According to DFT (r2SCAN), AlGaInAs3 in No. 44 has a calculated minimum direct band gap of 0.986 eV.
At the DFT (PBE) level, a nanosheet of C2AsPTe shows a DOS within ~0.4 eV of EF of 0.228 states/eV per atom.
According to DFT (r2SCAN), the (0001) surface of ScCd3 in P63/mmc (7.2 Å film) has a mean NN distance of 3.057 Å, a distance between the top and bottom atomic planes of the slab of 5.035 Å and a smallest interatomic separation of 3.024 Å.
According to r2SCAN+D4, the (11-20) wurtzite LiCl surface (7.9 Å film) (remark: doubtful: it includes the strain energy of another functional's geometry) has a surface formation energy of 0.3 J/m2.
At the DFT (PBEsol) level, the (110) NiCo2Fe3 surface in No. 123 (6.0 Å film) shows a mean NN distance of 2.382 Å, a distance between the top and bottom atomic planes of the slab of 4.133 Å and a smallest interatomic separation of 2.327 Å.
At the DFT (PBE) level, As_S in BiNaS2 in No. 166 (1 in 14) shows a net μ_spin per cell of 0.978 Bohr magnetons and a largest atomic spin magnetic moment of 0.228 Bohr magnetons.
At the r2SCAN+rVV10 level, the (11-20) Sc2CS surface in No. 156 (5.6 Å film) shows an electron affinity (EA) of 2.3 eV.
According to PBE+D3(BJ), neutral V_Ag (next to 8 Li and 4 Sb) in BiLi4Ag2Sb in No. 129 (32-atom cell) (remark: doubtful) has a DOS within ~0.4 eV of EF of 0.185 states/eV per atom.
According to PBEsol+D3(BJ), a nanosheet of Sb8Se6Te3S3 (remark: doubtful) has an electron affinity (EA) of 4.2 eV.
At the DFT (r2SCAN) level, a neutral O interstitial in GaAl3N4 in R-3m (32-atom cell) shows a calculated largest Eg near the Fermi energy of 3.591 eV and a calculated energy separation between the highest filled and lowest empty states of 3.591 eV. In the lab, Al0.75Ga0.25N (alloy, wurtzite, P63mc) shows a band gap of 5.25 eV (film, 300 K, deep-UV photoluminescence).
At the DFT (PBE) level, the (100) surface of Cu2Zn in C2/m (15.7 Å film) shows a surface formation energy of 1.3 J/m2.
According to RPBE, the (100) SnPb2Se3 surface in No. 71 (10.7 Å film) (remark: doubtful: the k-points may have missed a band edge, or a crossing of bands) has an electron affinity (EA) of 3.7 eV.